Formula; Symmetry; System; Method; Remark; Result; observed
ZrSnS4; P2/m; at 0.5 GPa; PET-MAD-S 1.6+D3(BJ) (machine-learned potential); without LO-TO splitting; highest zone-center phonon 347 cm-1; -
hafnium zirconate (HfZrO₄); No. 18; -; DFT (r2SCAN); -; "density 7.510 g/cm³; lattice constant a 4.933 Å; lattice constant b 5.223 Å; lattice constant c 5.727 Å; shortest distance from Zr to another atom 2.048 Å"; -
TaNbAs2P2; Cm; -; DFT (PBEsol); -; formation energy -0.66 eV/atom; -
Nb₂Ti₂CN₃; No. 65; -0.75% uniaxial strain parallel to [001]; DFT (PBEsol); -; volume 10.1 Å³/atom; -
Sr₃Mg₃N₄; No. 10; at the lattice parameters of Ca₃Mg₃N₄; DFT (PBE); doubtful; density of states within about 0.2 eV of the Fermi level 0.020 states/eV per atom; -
Hf₃TiN₄; No. 221; ε = +2.4% along [111], all other strain components zero; DFT (PBEsol); -; "mean distance to the nearest neighbour 2.236 Å; shortest distance from Hf to its first shell of neighbours 2.236 Å; longest distance from Hf to its first shell of neighbours 2.236 Å"; -
CaCd₂P₂; No. 164; -1.6% uniaxial strain parallel to [112̄0]; DFT (PBEsol); -; volume 21.5 Å³/atom; unstrained CaCd2P2 (P-3m1): volume 22.28 Å³/atom (diffraction)
ReNbS₂Te₂; -; atomically thin sheet, +1.2% in-plane biaxial strain; DFT (r2SCAN); doubtful; electron affinity 3.70 eV; -
Zn2SeTe; P3m1; -; HSE06@PBE; -; calculated band gap 1.22 eV; ZnSe0.5Te0.5 (alloy, F-43m): band gap 2.12 eV
zinc-blende gallium monoarsenide; -; -; PET-OMat-S (machine-learned potential); -; volume 23.8 Å³/atom; volume 22.59 Å³/atom (diffraction)
macedonite (lead titanium oxide); -; +2.4% biaxial strain parallel to (001); hybrid DFT (HSE06); -; calculated band gap 2.84 eV; -
anatase-type tin(IV) oxide; -; -2% uniaxial strain parallel to [110]; PET-OMat-S (machine-learned potential); -; "energy relative to the unstrained cell 1.908 meV/atom; uniaxial stress, positive in tension -2.091 GPa"; -
alpha-caustic soda; No. 63; -; WC; -; calculated smallest direct gap 2.759 eV; -
fcc metallic silver; -; -; optB88-vdW; -; "mean Fermi velocity 14.07 10⁵ m/s; shear modulus (Hill average) 25.80 GPa; Young's modulus (Hill average) 70.56 GPa; elastic constant C11 107.2 GPa; elastic constant C12 79.65 GPa; elastic constant C44 39.25 GPa"; shear modulus 30.3 GPa (fcc), Young's modulus 81 GPa, C11 124 GPa (single crystal, 300 K), C12 89.7 GPa (single crystal, 293 K, isothermal), C44 46 GPa (cubic, single crystal, 298 K)
GST-124 (GeSb₂Te₄); -; atomically thin sheet; rev-vdW-DF2; doubtful; electron affinity 4.38 eV; -
Hf3Zr6W4Ni; P63/mmc; -; DFT (PBE); -; volume 20.2 Å³/atom; -
CoNi₃Ge₂Si₂; No. 25; -2.4% uniaxial strain parallel to [010]; DFT (PBEsol); -; "density of states within about 0.4 eV of the Fermi level 0.386 states/eV per atom; energy relative to the unstrained cell 0.521 meV/atom; uniaxial stress, positive in tension -0.163 GPa"; -
RuFeCl6; -; sheet; RPBE; doubtful; largest spin moment on one atom 3.703 μB; -
CdZn₅Te₆; No. 156; -; r2SCAN+rVV10; -; volume 29.1 Å³/atom; -
Ta₂Mo₂O₁₁; No. 166; -; PBE+D3(BJ); -; electron effective mass 0.71 m_e; -
Sr₂RuO₂S₂; No. 44; -; SevenNet-l3i5 (machine-learned potential); -; volume 18.5 Å³/atom; -
tungsten(IV) sulfide (WS₂); No. 194; -1.2% uniaxial strain parallel to [112̄0]; MACE-MPA-0+D3(BJ) (machine-learned potential); -; "energy relative to the unstrained cell 2.087 meV/atom; uniaxial stress, positive in tension -3.143 GPa"; -
SnWO5; I4mm; at 9 GPa; DFT (PBE); -; volume 17.6 Å³/atom; -
VMnB₂; No. 38; -; optB88-vdW; -; magnetic moment 0.33 μB/atom; -